Calculated properties

We ran PBE+D3(BJ) on CuAsCl4 [C2/m, no. 12] and found that its mean atomic volume is 22.9 Å³/atom. When Y2NF2Br [P-6m2] (at 1.5 GPa) is calculated with PET-OMAD-S (machine-learned potential), the mean atomic volume is 17.0 Å³/atom. We ran RPBE on Mg2TiGeO6 [R3] (+3.6% biaxial strain in the (0001) plane) and found that its mean atomic volume is 11.3 Å³/atom. When ordered InAl0.5Ga0.5O3 [P-6m2, no. 187] is calculated with SevenNet-0 (machine-learned potential), the mean atomic volume is 11.6 Å³/atom. We ran PET-OMAD-S (machine-learned potential) on Y3ScO6 [R3, no. 146] (under biaxial strain of +0.5% in the (10-10) plane) and found that its mean atomic volume is 13.6 Å³/atom. We ran PBE on SnSi3 [R3m] (+1.5% uniaxial strain along [0001]) and found that its mean atomic volume is 24.2 Å³/atom. When ordered Hf0.25Ti0.75O2 [C2/m, no. 12] (under biaxial strain of +2% in the (100) plane) is calculated with PBEsol, the mean atomic volume is 11.0 Å³/atom. We ran r2SCAN+D3(BJ)-ATM on InGaTe2 [P-6m2] and found that its mean atomic volume is 33.4 Å³/atom. We ran MACE-MPA-0 (machine-learned potential) on orthorhombic NiGe [Pnma] (-3.6% biaxial strain in the (001) plane) and found that its mean atomic volume is 13.4 Å³/atom. Experimentally, unstrained NiGe (Pnma) has a volume of 13.40 Å³/atom (diffraction). We ran PBEsol on BVSi2 [R3m, no. 160] (at 8 GPa) and found that its mean atomic volume is 11.7 Å³/atom. When zincblende cadmium telluride [F-43m, no. 216] (+1.6% [001] uniaxial strain) is calculated with r²SCAN, the mean atomic volume is 35.4 Å³/atom. Measurements on unstrained CdTe (F-43m) find a volume of 34.01 Å³/atom (diffraction). We ran rev-vdW-DF2 on Pb5C4Ge [P3m1, no. 156] and found that its mean atomic volume is 21.4 Å³/atom. We ran PET-OMat-S+D3(BJ) (machine-learned potential) on ordered Ba0.5Sr0.5HfO3 [P4/mmm, no. 123] and found that its mean atomic volume is 14.3 Å³/atom. We ran LDA on Hf2Ti2C3N [R3m, no. 160] and found that its mean atomic volume is 10.7 Å³/atom. When TiNbCN [P4/mmm, no. 123] is calculated with r²SCAN, the mean atomic volume is 10.5 Å³/atom. We ran r²SCAN on Y2HfTiO7 [Cm, no. 8] (at 2.5 GPa) and found that its mean atomic volume is 12.4 Å³/atom. We ran LDA on ordered Sc0.5In0.5N [Pna21, no. 33] and found that its mean atomic volume is 14.4 Å³/atom. When InGaScAlS6 [Cm] is calculated with SevenNet-0 (machine-learned potential), the mean atomic volume is 20.6 Å³/atom. When ordered Ga1.5Al0.5O3 [Cm, no. 8] (-1% [010] uniaxial strain) is calculated with PET-MAD-S 1.6 (machine-learned potential), the mean atomic volume is 10.2 Å³/atom. We ran GFN1-xTB (tight binding) on Ge3Si11 [R3m, no. 160] (+0.5% [0001] uniaxial strain) and found that its mean atomic volume is 22.5 Å³/atom. We ran PET-OMat-S (machine-learned potential) on ordered Sc0.6In0.4N [I4/mmm, no. 139] (under biaxial strain of -2% in the (001) plane) and found that its mean atomic volume is 11.9 Å³/atom. When rocksalt germanium monoselenide (at 2 GPa) is calculated with PET-OMat-S (machine-learned potential), the mean atomic volume is 21.9 Å³/atom. In experiments on GeSe (Pnma) at ambient pressure, the volume is 22.57 Å³/atom (diffraction). We ran r2SCAN+rVV10 on RuPdZnPb [P4mm, no. 99] and found that its mean atomic volume is 16.1 Å³/atom. When Ca3Au8 [Im-3m, no. 229] (at 4.5 GPa) is calculated with r²SCAN, the mean atomic volume is 21.1 Å³/atom.